GGA-PBEsol gives orthorhombic NbPd2 [Immm, No. 71] (P = 3 GPa) an atomic volume of 15 A^3/atom.
HSE gives monoclinic Co2Ag2Ir3 [Cm, No. 8] ((001) biaxial strain, ε = +0.8%) (remark: doubtful: it relaxed to a cell whose proportions differ from the given one's by over 8%) an atomic volume of 15 A^3/atom.
MACE-MPA-0 (machine-learned potential) gives tetragonal GaIn4As2Sb3 [I-4m2, No. 119] an atomic volume of 32 A^3/atom.
r²SCAN gives monoclinic Sn2Si4GeC [Pm, No. 6] (P = 1.5 GPa) an atomic volume of 21 A^3/atom.
Measurements on VNi3 (I4/mmm) find a volume of 11.31 Å³/atom (diffraction). PET-OMat-S (machine-learned potential) predicts that VNi3 [R-3m] has an atomic volume of 11 A^3/atom.
PET-OMat-S (machine-learned potential) predicts that orthorhombic Ba2Pd3P3 [Immm, No. 71] has an atomic volume of 21 A^3/atom.
TM predicts that rhombohedral Ta2ZnC [R-3m, No. 166] has an atomic volume of 14 A^3/atom.
GGA-PBEsol gives rhombohedral Zr4Ir2Co [R-3m, No. 166] an atomic volume of 19 A^3/atom.